* MnTe2 (space group P63mc): SevenNet-l3i5 (machine-learned potential) (remark: doubtful: it includes the strain energy of another functional's geometry) E_form -0.2 eV/atom; vs expt.: MnTe2 (Pa-3): formation enthalpy = -125 kJ/mol (at 298 K, from electromotive forces at 300–450 K)
* Y3Co7Pt2 (space group R-3m): BEEF-vdW (remark: doubtful: it includes the strain energy of another functional's geometry) E_form -0.3 eV/atom
* Al2Ag2Y (space group I4/mmm): DFT-r2SCAN near-Fermi-level density of states (DOS, window half-width ≈ 0.2 eV) 0.468 states/eV per atom
* Ni4Mo (space group I4/m), +1.5% [110] uniaxial strain: DFT (LDA) calculated E_gap 0.0 eV; vs expt.: unstrained Ni4Mo (I4/m): band gap = 0 eV (metallic, no gap)
* TiTa2SiC4 (space group P3m1): DFT-HSE06 minimum optical phonon frequency ω_min at the Γ point (imaginary modes negative) 72.77 cm^-1
* CuW (space group Pmma), at the lattice parameters of WIr: DFT-PBEsol near-Fermi-level density of states (DOS, window half-width ≈ 0.2 eV) 0.666 states/eV per atom, ⟨v_F⟩ 4.349 10⁵ m/s
* InZr6Hf (space group Amm2): DFT-PBEsol (remark: doubtful: it relaxed to a cell whose proportions differ from the given one's by over 8%) volume 22 Å³/atom
* Mo3S4Te2 (space group P3m1), (0001) plane strained biaxially by -1%: vdW-DF3-opt2 volume 20 Å³/atom